Computed values

Formula; Symmetry; Case; lab value; Functional; Remark; Result
MoPt4; I4/m; (100)-oriented surface, 6.2-Å-thick slab; -; r2SCAN meta-GGA; -; specific surface energy 2.70 J/m²
Ti4NiZn; P4/mmm; (110)-oriented surface, 8.4-Å-thick slab; -; r2SCAN+rVV10; doubtful: the cells may be in different spin or electronic states, so their differences needn't come from the stated change; magnetization M 0.36 μB/atom
LaRuSi2; P21/m; Ba(La) defect, substituted fraction x = 1/8; -; DFT (PBEsol); -; DOS within ~0.4 eV of E_F 0.440 states/eV per atom
ZnAl; P4/mmm; -; -; DFT (PBEsol); -; "DOS within ~0.2 eV of E_F 0.313 states/eV per atom; mean Fermi velocity ⟨v_F⟩ 15.56 10⁵ m/s"
HfRuNiSi2; I-4m2; (100)-oriented surface, 5.7-Å-thick slab; -; TM; -; DOS within ~0.2 eV of E_F 0.770 states/eV per atom
B2 MnPd; Pm-3m; Ir substituting for Pd, 1 in 16; -; r2SCAN+rVV10; -; "DOS within ~0.4 eV of E_F 0.438 states/eV per atom; total spin moment m_s of the cell 0.000 μB; maximum spin magnetic moment on a single atom 4.249 μB"
Rb2TeBr4I2; I4/m; -; -; TASK; -; average electron effective mass 0.70 m0
Au13Cu3; Amm2; V(Au) (q = 0) defect (site 6 of 7), supercell size: 32 atoms; -; r2SCAN meta-GGA; -; DOS within ~0.4 eV of E_F 0.270 states/eV per atom
CdZnTe2; Pmc21; -; -; DFT (PBEsol); -; volume per atom 31.0 Å3/atom
MgO2; Pa-3; -; MgO2 (Pa-3): optical gap 4.41 eV (nanostructure, UV-Vis absorption); HSE06 hybrid DFT; -; "computed max. energy gap near E_F 6.351 eV; computed energy separation between the highest filled and lowest empty states 6.351 eV"
MoSi2-type Ti2Pd; I4/mmm; -; -; HSE06 hybrid DFT; -; DOS within ~0.4 eV of E_F 0.498 states/eV per atom
Zr4Co7Ge6; Im-3m; Ca(Zr) defect, substituted fraction x = 1/8; -; r2SCAN meta-GGA; -; "lattice parameter along the a axis 7.848 Å; average distance from the dopant site to its 12 nearest neighbors 2.842 Å; relative change in volume per atom 0.872 %"
Y8O3N; C222; -; -; r2SCAN meta-GGA; -; "D_calc 5.267 g cm⁻³; average nearest-neighbor distance ⟨d_NN⟩ 2.384 Å; lattice parameter along the a axis 6.736 Å; b lattice parameter 10.74 Å; lattice parameter c 6.737 Å; average bond length from O to its 6 closest atoms 2.431 Å"
VPdTe4; Cm; -; -; rVV10; -; magnetization M 0.16 μB/atom
CdZnSi2As4; I-4; -; -; DFT (PBEsol); -; "elastic tensor component C33 99.21 GPa; elastic tensor component C44 49.75 GPa; ν (Hill average) 0.275; speed of sound (longitudinal, polycrystalline) 4.957 km s⁻¹; speed of sound (shear waves, polycrystal) 2.761 km s⁻¹; elastic Debye temperature θ_D 323.8 K"
Hf2Ni; I4/mcm; (100)-oriented surface, 9.5-Å-thick slab; -; PET-OMat-S (machine-learned potential); -; specific surface energy 1.82 J/m²
CaAuGa; Imm2; (100) surface, 4.5 Å film; -; DFT (PBEsol); -; electron work function 3.51 eV
Ti4Nb4Si5Ge3; Pm; neutral Nb vacancy (next to 4 Ge, 2 Nb, 4 Si and 2 Ti), 32-atom cell; -; optB86b-vdW; -; DOS within ~0.4 eV of E_F 0.637 states/eV per atom
Ga4Al2As3Sb3; P3m1; -; -; HSE06 hybrid DFT; -; "computed max. energy gap near E_F 0.366 eV; computed energy separation between the highest filled and lowest empty states 0.366 eV"
Rb3TaSe2Po2; Fmm2; (110) surface, 17.0 Å film; -; SCAN+rVV10; -; electron affinity 3.17 eV
CaZnSbH; R-3m; (11-20)-oriented surface, 6.5-Å-thick slab; -; r2SCAN meta-GGA; -; specific surface energy 0.57 J/m²
Ba3Nb2TiO9; P-3m1; -; -; PBEsol+DMFT; -; "largest persistent d-electron local moment in the paramagnet 0.194 μB; largest unscreened (instantaneous) d-shell local moment 1.458 μB"
Sc5Co2As; Fmmm; V(Sc) (q = 0) defect (9-fold site), 32-atom supercell, referenced to the pure elements; -; HSE06 hybrid DFT; doubtful: it includes the strain energy of another functional's geometry; formation energy E_f 1.05 eV
SnGe4Se4Te; R3m; -; -; HISS; -; computed lowest direct bandgap 0.834 eV
PdGa; P213; Al(Ga) defect, substituted fraction x = 1/16; -; r2SCAN meta-GGA; -; substitutional energy -0.53 eV
cubic Cs2NaAlF6; Fm-3m; (110) surface, 12.1 Å film; -; PBEsol+D3; -; ionization potential 6.75 eV
V4CrMn3; P4/mmm; (110) surface, 8.0 Å film; -; HSE06 hybrid DFT; -; DOS within ~0.2 eV of E_F 0.514 states/eV per atom
MgSc2Hf; P4/mmm; -; -; SevenNet-0 (machine-learned potential); -; wavenumber of the lowest-lying optical phonon at the Brillouin zone centre (negative if imaginary) 75.23 cm-1
chalcopyrite CuInSe2; -; Au(Cu) defect, substituted fraction x = 1/8; -; r2SCAN meta-GGA; -; substitutional energy 0.78 eV
TeO3; C2/m; sheet, layer count 2; -; r2SCAN+D3(BJ); -; ionization potential 9.58 eV
Ta2Pd3; I4/mmm; Nb(Ta) defect, substituted fraction x = 1/10; -; HSE06 hybrid DFT; -; DOS within ~0.4 eV of E_F 0.525 states/eV per atom
MgAg2InF7; Imma; Hg(In) defect, substituted fraction x = 1/4; -; MACE-MPA-0 (machine-learned potential); -; substitutional energy 4.18 eV